First-principles data

cubic gallium arsenide, +3% strain along [110], no Poisson relaxation
functional: GFN1-xTB (tight binding)
remark: without LO-TO splitting
highest Γ-point phonon frequency: 208 1/cm
observed: unstrained GaAs (F-43m): highest zone-centre phonon = 269.1 cm⁻¹ (polycrystal, 295 K, micro-Raman)

FeTiO3 in R3m
functional: PET-OMat-S (machine-learned potential)
volume per atom: 15.3 Å³ per atom
observed: FeTiO3 (R-3): volume = 10.53 Å³/atom (diffraction)

wurtzite aluminum phosphide in P63mc, (0001) in-plane biaxial strain of +2%, no out-of-plane cell relaxation
functional: GFN1-xTB (tight binding)
strain energy E_s: 8.581 meV/atom
average in-plane stress (σ_xx + σ_yy)/2 (tensile > 0): 3.042 GPa

Sn3GeTe4 in R3m, +2.4% equibiaxial strain in (10-10)
functional: PET-OMat-S (machine-learned potential)
strain energy E_s: 4.633 meV/atom
average in-plane stress (σ_xx + σ_yy)/2 (tensile > 0): 0.949 GPa